Simulation summary

Q: What does PBEsol+DMFT at 600 K with a fixed double counting, paramagnetic give for Au3PdTi [Cm, #8] (double counting: fixed, bands: pbesol, kelvin: 600)?
A: The energy gap from paramagnetic DMFT is 0.0 eV, the mass enhancement m*/m from DFT+DMFT is 1.16, the Sommerfeld parameter γ per f.u. in dynamical mean-field theory (DMFT) is 4.8 mJ/(mol K²), the largest persistent on-site moment along one axis in the paramagnetic DMFT solution is 0.14 Bohr magnetons and the largest DMFT instantaneous local moment m_inst along the spin quantisation axis is 1.64 Bohr magnetons.

Q: What does PBEsol+DMFT at 600 K with U = 4.5 eV and a fixed double counting, paramagnetic give for Au3Pd4V2 [Immm, #71] (u: 4.5, double counting: fixed, bands: pbesol, kelvin: 600)?
A: The energy gap from paramagnetic DMFT is 0.0 eV, the mass enhancement m*/m from DFT+DMFT is 1.67, the Sommerfeld parameter γ per f.u. in dynamical mean-field theory (DMFT) is 26.9 mJ/(mol K²), the largest persistent on-site moment along one axis in the paramagnetic DMFT solution is 1.05 Bohr magnetons and the largest DMFT instantaneous local moment m_inst along the spin quantisation axis is 2.24 Bohr magnetons.

Task: estimate the PBEsol+DMFT at 600 K with a fixed double counting, paramagnetic result for Ru2Lu [P63/mmc, #194] (double counting: fixed, kelvin: 600).
Answer: energy gap from paramagnetic DMFT 0.0 eV, mass enhancement m*/m from DFT+DMFT 1.20, Sommerfeld parameter γ per f.u. in dynamical mean-field theory (DMFT) 10.1 mJ/(mol K²), largest persistent on-site moment along one axis in the paramagnetic DMFT solution 0.20 Bohr magnetons and largest DMFT instantaneous local moment m_inst along the spin quantisation axis 1.56 Bohr magnetons
Measurements on Ru2Lu (C14, P63/mmc) find a band gap of 0 eV (a metal, no gap).

Q: What does PBEsol+DMFT at 600 K with a fixed double counting, paramagnetic give for TiNb4Te2S6 [P-1]?
A: The energy gap from paramagnetic DMFT is 0.0 eV, the mass enhancement m*/m from DFT+DMFT is 1.80, the Sommerfeld parameter γ per f.u. in dynamical mean-field theory (DMFT) is 33.8 mJ/(mol K²), the largest DMFT instantaneous local moment m_inst along the spin quantisation axis is 1.71 Bohr magnetons and the largest persistent on-site moment along one axis in the paramagnetic DMFT solution is 0.80 Bohr magnetons.

Task: estimate the r²SCAN+DMFT at 600 K with a fixed double counting, paramagnetic result for MnTa [Pm-3m, #221] (double counting: fixed, bands: r2scan, kelvin: 600).
Answer: energy gap from paramagnetic DMFT 0.0 eV and mass enhancement m*/m from DFT+DMFT 1.11

Task: estimate the r²SCAN+DMFT at 600 K with a fixed double counting, paramagnetic result for ZnPd2Ni [P4/mmm, #123].
Answer: energy gap from paramagnetic DMFT 0.0 eV

Task: estimate the PBEsol+DMFT at 600 K with U = 4.9 eV and a fixed double counting, paramagnetic result for Ga4PdCr6 [P4/mmm, #123] (u: 4.9, double counting: fixed, bands: pbesol, kelvin: 600).
Answer: energy gap from paramagnetic DMFT 0.0 eV, mass enhancement m*/m from DFT+DMFT 1.37, Sommerfeld parameter γ per f.u. in dynamical mean-field theory (DMFT) 30.4 mJ/(mol K²), largest persistent on-site moment along one axis in the paramagnetic DMFT solution 0.33 Bohr magnetons and largest DMFT instantaneous local moment m_inst along the spin quantisation axis 2.00 Bohr magnetons

Q: What does r²SCAN+DMFT at 600 K with a fixed double counting, paramagnetic give for Fe2LaGe2 [I4/mmm, #139] (double counting: fixed, bands: r2scan, kelvin: 600)?
A: The energy gap from paramagnetic DMFT is 0.0 eV, the largest persistent on-site moment along one axis in the paramagnetic DMFT solution is 1.48 Bohr magnetons and the largest DMFT instantaneous local moment m_inst along the spin quantisation axis is 2.23 Bohr magnetons.
Experiment gives Fe2LaGe2 (I4/mmm) a band gap of 0 eV (a metal, no gap).